Simulation summary

ordered In0.5Ga0.5AlO3 (R3, No. 146), neutral In vacancy (V(In)), pure-element reservoirs, 40-atom supercell | DFT-LDA (remark: doubtful: it includes the strain energy of another functional's geometry) | formation energy 8.79 eV
MnFe2Co2 (C2/m, No. 12) | GGA-PBE | volume 11.7 Å³ per atom
ordered InTe0.5Se0.5 (R3m, No. 160), two-dimensional structure, 2 monolayers | WC | computed smallest direct gap 0.805 eV
Al8P4Sb3As (R3m) | PET-MAD-S 1.6 (machine-learned potential) | elastic constant C44 32.09 GPa | highest zone-centre vibration of the computed cell 420.3 cm⁻¹ | energy of mixing from Al2PAs and Al2PSb in the R3m structure 10.03 meV/atom
PtNiGeSi(110) (P4mm, No. 99), 9.5 Å thick film | revPBE | work function 4.54 eV
ScSi2TaO8 (I-4m2), Sb substituting for Si (site 1 of 2), 1 in 6 | mBJ (remark: doubtful: the moment doesn't fit the electron count, so bands are partly filled on this k-mesh) | net spin moment of the cell 0.778 μB | largest spin moment on one atom 0.193 μB
ordered SnSSe0.5Te0.5 (P3m1, No. 156), neutral Te vacancy (V(Te)), pure-element reservoirs, 24-atom supercell | PBE+D3(BJ) | formation energy 0.58 eV
ZrMoN2(11-20) (P-6m2, No. 187), 6.0 Å thick film | GGA-PBE | mean distance to the nearest neighbour 2.070 Å | distance between the film's outermost nuclei 4.646 Å | shortest distance between two atoms 1.990 Å
ordered Sn0.75Ge0.25S2 (I-42m, No. 121) | PBE+D3(BJ) (remark: doubtful) | hole mass (harmonic mean over directions) 1.592 m_e
FeCo2, (0001)-oriented film, ~12 Å slab cut parallel to {111} of the cubic parent structure, with Pt occupying the outermost Co sites | DFT-LDA | magnetic moment 1.52 μB per atom
Cs2O (Pnnm), Cl substituting for O, 1 in 8 | GGA-PBEsol | computed widest gap near the Fermi level 0.272 eV | computed gap between filled and empty levels 0.000 eV; vs experiment: undoped Cs2O (R-3m): band gap 2.0 eV (approximate)
InS (indium monosulfide) (P6_3/mmc, No. 194) | PET-OMAD-S+D3(BJ) (machine-learned potential) | volume 24.7 Å³ per atom; vs experiment: InS (Pnnm): volume 23.29 Å³/atom (diffraction)
MnAu2 (I4/mmm, No. 139) | GGA-PBE | density of states within about 0.2 eV of the Fermi level 0.314 states/eV per atom | mean Fermi velocity 8.146 10⁵ m/s | spin polarisation near the Fermi level -1.04 % | largest spin moment on one atom 3.867 μB; vs experiment: ordered moment 3 μB (CaC2 type, for Mn)
NiAl6 (R-3m), (11-20) surface, 4.2 Å film | GGA-PBEsol | mean distance to the nearest neighbour 2.638 Å | distance between the film's outermost nuclei 2.874 Å | shortest distance between two atoms 2.382 Å
VTaNbC3 (P3m1), Hf substituting for Nb, 1 in 4 | DFT-LDA (remark: doubtful: it includes the strain energy of another functional's geometry) | substitution energy -0.91 eV
tetradymite-type Bi2Te2Se (R-3m), sheet, 1 layer | HSEsol | computed band gap 1.31 eV; vs experiment: bulk Bi2Te2Se (kawazulite, rhombohedral tetradymite-type, R-3m): band gap 0.3 eV (single crystal, 295 K, infrared reflectance with Kramers-Kronig analysis)